Computed values

| Compound | Space group | Case | Theory | Remark | Result | measured |
|---|---|---|---|---|---|---|
| ZrGe4SiN8 | R3m | - | GGA-PBEsol | - | mass per unit volume 5.993 g cm⁻³; average nearest-neighbor distance 1.932 Å; a 5.908 Å; lattice constant c 14.35 Å; ⟨d_NN⟩ (Zr site, 4-fold coordination) 2.016 Å | - |
| Ga5P2As2Sb | Cm | -1% biaxial strain in the (001) plane | GFN1-xTB (tight binding) | - | E_strain 1.596 meV per atom; avg. in-plane stress (+ = tension) -1.069 GPa | - |
| MoWS3O | Amm2 | - | LDA | - | near-Fermi-level density of states (DOS, window half-width ≈ 0.4 eV) 0.552 states/eV per atom | - |
| ordered Ta0.75Nb0.25Ni2 | P3m1 | +1.5% shear deformation between [0001] and [1-100] | GGA-PBEsol | - | near-Fermi-level density of states (DOS, window half-width ≈ 0.4 eV) 1.261 states/eV per atom; E_strain 0.741 meV per atom; tangential stress 1.258 GPa | - |
| IrZrSr2O6 | P4/mmm | - | GGA-PBE | - | average volume per atom 13.7 Å³ per atom | - |
| SnZrBa2O6 | Fm-3m | under uniaxial strain of +0.75% in the [111] direction | GGA-PBE | - | average volume per atom 14.9 Å³ per atom | - |
| MoAl2 | P4/mmm | - | TPSS | - | near-Fermi-level density of states (DOS, window half-width ≈ 0.4 eV) 0.448 states/eV per atom | - |
| GaAlNP | Pmm2 | - | SCAN | - | average volume per atom 15.1 Å³ per atom | - |
| ordered HgS0.5Se0.5 | P4/nmm | - | SevenNet-l3i5 (machine-learned potential) | - | stiffness matrix element C44 18.33 GPa | - |
| SnHfSr2O6 | P4/mmm | P = 6 GPa | GGA-PBEsol | - | average volume per atom 13.1 Å³ per atom | - |
| gallium telluride | - | two-dimensional crystal | r²SCAN | - | valence band maximum below the vacuum level 5.52 eV | - |
| Nb7HfN8 | Cmmm | - | GGA-PBEsol | - | average volume per atom 10.6 Å³ per atom | - |
| ordered W0.5Mo0.5Se2 | P-6m2 | keeping the WMoS4 lattice | rev-vdW-DF2 | - | average nearest-neighbor distance 2.501 Å; ⟨d_NN⟩ (Se site, 3-fold coordination) 2.501 Å | - |
| L10 CoNi | P4/mmm | - | GGA-PBEsol | - | mass per unit volume 9.411 g cm⁻³; average nearest-neighbor distance 2.425 Å; a 2.425 Å; lattice constant c 3.530 Å; minimum nearest-neighbour distance for Ni 2.425 Å | - |
| ordered MoSe1.5Te0.5 | P3m1 | - | GW (G0W0@PBE) | doubtful | calculated smallest direct gap 1.450 eV | MoSe1.5Te0.5 (alloy, P63/mmc): optical gap 1.42 eV (1 layer, photoluminescence peak) |
| Ti4CN3 | Pm-3m | - | GGA-PBEsol | - | minimum optical phonon frequency ω_min at the Γ point (imaginary modes negative) 279.5 cm-1 | - |
| ordered Hf0.5Zr0.5O2 | Pban | - | r2SCANh | - | calculated VBM–CBM gap 5.70 eV | - |
| Nb3CO2 | P-3m1 | - | MACE-MPA-0 (machine-learned potential) | - | average volume per atom 11.3 Å³ per atom | - |
| InCdAlO4 | R3m | P = 7.5 GPa | r²SCAN | - | a 3.263 Å; lattice constant c 26.72 Å; mass per unit volume 6.435 g cm⁻³; average nearest-neighbor distance 1.967 Å | - |
| LuTaO4 | P-4m2 | - | GGA-PBE | - | average volume per atom 11.5 Å³ per atom | LuTaO4 (P2/c): volume 11.92 Å³/atom (diffraction) |
| CdPbSTe | P4/mmm | - | GGA-PBEsol | - | average volume per atom 26.8 Å³ per atom | - |
| Hf2BiKO6 | Amm2 | ε_biax = +0.8% in the (001) plane | GGA-PBE | - | a 8.369 Å; length of lattice vector b 5.859 Å; lattice constant c 5.929 Å; mass per unit volume 8.008 g cm⁻³; average nearest-neighbor distance 2.154 Å; smallest first-neighbour distance of bismuth 2.175 Å | - |
| NbDyS4 | I-4m2 | - | GGA-PBEsol | - | near-Fermi-level density of states (DOS, window half-width ≈ 0.2 eV) 1.695 states/eV per atom; spin polarization near the Fermi level -94.55 %; maximum atom-resolved spin moment 4.785 Bohr magnetons | - |
| SnGeSi4N8 | Pm | ε_biax = -0.5% in the (001) plane | GGA-PBE | - | longest center-to-vertex distance in the Ge coordination polyhedron 1.897 Å; strain component in the direction normal to (001) 0.381 % | - |
| beta-silicon nitride | - | ε_biax = -1.5% in the (10-10) plane | GGA-PBEsol | - | average volume per atom 10.3 Å³ per atom | unstrained Si3N4 (P63/m): volume 10.40 Å³/atom (295 K, diffraction) |
| BaLiAs | P-6m2 | ε_biax = -2.4% in the (0001) plane | GGA-PBE | - | strain component in the direction normal to (0001) 0.781 % | - |
| zinc-blende CdTe | F-43m | +2% biaxial strain in the (111) plane | GGA-PBE | - | avg. in-plane stress (+ = tension) 1.242 GPa | - |
| eskolaite (chromia) | - | P = 10 GPa | LDA | - | calculated smallest direct gap 1.425 eV | Cr2O3 (corundum, R-3c): smallest direct gap 3.2 eV (film, 300 K, UV-Vis-IR absorption) |
| S | P3121 | - | GGA-PBE | - | stiffness matrix element C33 92.68 GPa; stiffness matrix element C44 0.81 GPa; Hill-averaged Poisson ratio 0.251 | S (amorphous, glassy): Poisson's ratio 0.379 (273 K) |
| MnInO3 | P63/mmc | ε_biax = -2.4% in the (0001) plane | PBE+U | not the ground state | near-Fermi-level density of states (DOS, window half-width ≈ 0.2 eV) 0.093 states/eV per atom; spin polarization near the Fermi level 100 %; maximum atom-resolved spin moment 3.475 Bohr magnetons; E_strain 12.78 meV per atom; avg. in-plane stress (+ = tension) -7.197 GPa | unstrained MnInO3 (hexagonal manganite, P63cm): ordered moment 3.25 μB (for Mn, 1.5 K, neutron powder diffraction) |
| Sn8CuCo | C222 | keeping the CoAuSn8 lattice | vdW-DF-cx | - | near-Fermi-level density of states (DOS, window half-width ≈ 0.2 eV) 0.482 states/eV per atom | - |
| HgSiSb2 | R3m | - | GGA-PBE | - | average volume per atom 32.1 Å³ per atom | - |